DFT results

[DFT-r2SCAN] orthorhombic Ru2PtAl3 (space group Cmmm): V/N = 13.5 Å^3/atom
[PET-OMat-S (machine-learned potential)] Sn4RuP4 (space group P1): V/N = 22.6 Å^3/atom
[DFT-r2SCAN] orthorhombic HfPtSi (space group Pnma): V/N = 16.0 Å^3/atom [measured: volume = 15.91 Å³/atom (diffraction)]
[DFT-PBEsol] tetragonal Pd5Cd (space group P4/mmm): V/N = 15.2 Å^3/atom
[PET-OMat-S (machine-learned potential)] triclinic Fe2Co4NiPd3 (space group P1): V/N = 12.5 Å^3/atom
[SevenNet-l3i5 (machine-learned potential)] Mo2N (space group Pmmn): V/N = 12.2 Å^3/atom [measured: Mo2N (I41/amd): volume = 11.76 Å³/atom (diffraction)]
[MACE-MPA-0 (machine-learned potential)] monoclinic Ir8Si3Ge (space group Pm): V/N = 13.8 Å^3/atom
[DFT-r2SCAN] tetragonal AuPO4 (space group I-4): V/N = 12.5 Å^3/atom
[PET-OMAD-S (machine-learned potential)] CaPdAgZn (space group R3m): V/N = 20.0 Å^3/atom
[PET-OMat-S (machine-learned potential)] Ni4ZnO5 (space group Immm) (remark: not the ground state): V/N = 9.6 Å^3/atom
[DFT-r2SCAN] orthorhombic Hf2ZnC (space group Cmcm): V/N = 15.6 Å^3/atom
[DFT-PBEsol] tetragonal Ti2Al3 (space group I4/mmm): V/N = 16.3 Å^3/atom